chalcopyrite GaAgSe2 in No. 122, -0.8% [100] uniaxial strain
functional: PET-OMat-S (machine-learned potential)
elastic strain energy: 0.154 meV/atom
tension-positive uniaxial stress: -0.250 GPa

iron sulfide (FeS) in No. 225
functional: HSEsol
remark: not the ground state
magnetic moment per atom: 2.00 μB per atom

SrFeNO2 in P4/mmm, -1% biaxial strain in the (001) plane
functional: PBE
strain perpendicular to the (001) plane: 0.526 %

As4P3I3, two-dimensional structure, +4% in-plane biaxial strain
functional: HSE06@PBE
remark: doubtful
E_vac − E_CBM: 5.24 eV

molybdenum selenide (MoSe2), two-dimensional structure
functional: PBEsol
E_vac − E_CBM: 3.77 eV

yttrium aluminum nitride (YAl5N6) in No. 164
functional: LDA
volume per atom: 9.1 A^3/atom

intermetallic Ni2CuAl3 in No. 6, +0.75% (100) biaxial strain
functional: PBEsol
volume per atom: 12.7 A^3/atom

HfGe2SiO8 in No. 35
functional: PET-OMat-S (machine-learned potential)
remark: without LO-TO splitting
maximum zone-center phonon frequency (no LO-TO splitting): 833 cm-1

GaMnSe2Br in No. 10
functional: PBEsol
remark: not the ground state
ρ: 5.100 g/cm³
mean NN distance: 2.541 Å
cell parameter a: 4.113 Å
unit cell dimension b: 3.638 Å
unit cell dimension c: 8.003 Å
interaxial angle β in the conventional cell: 99.73 deg

BiFeO3 in P4mm
functional: vdW-DF
magnetic moment per atom: 0.00 μB per atom
measured: BiFeO3 (perovskite): saturation moment per atom = 0.01 μB (in a saturating field, 5 K, weak ferromagnetism of canted antiferromagnet, epitaxial film, SQUID magnetometry)

SnGe9 in Imm2, -2% biaxial strain in the (100) plane
functional: MACE-MPA-0 (machine-learned potential)
elastic strain energy: 8.568 meV/atom
half-trace of the in-plane stress tensor (compression negative): -2.864 GPa

ZnN2H4Te in No. 4
functional: PBEsol
cell parameter a: 4.129 Å
unit cell dimension b: 6.836 Å
unit cell dimension c: 7.378 Å
ρ: 3.642 g/cm³
mean NN distance: 1.361 Å
interaxial angle β in the conventional cell: 99.81 deg
measured: a = 4.222, b = 6.906, c = 7.303 Å (powder, X-ray diffraction, on the paper's own axes)

MgZn2O3 in Cm, -1.5% biaxial strain in the (001) plane
functional: LDA
cell parameter a: 11.45 Å
unit cell dimension b: 3.170 Å
unit cell dimension c: 7.672 Å
ρ: 4.991 g/cm³
mean NN distance: 1.937 Å
minimum first-shell distance around Mg: 1.930 Å

intermetallic CoCu3 in No. 67
functional: PET-OMat-S (machine-learned potential)
volume per atom: 11.6 A^3/atom

magnesium cadmium zinc oxide (MgCdZn2O4) in No. 156, P3m1-ordered, unlike-pair fraction 30%
functional: WC
theoretical energy band gap: 0.23 eV

intermetallic Cd7Pb in No. 123
functional: r2SCAN
volume per atom: 23.2 A^3/atom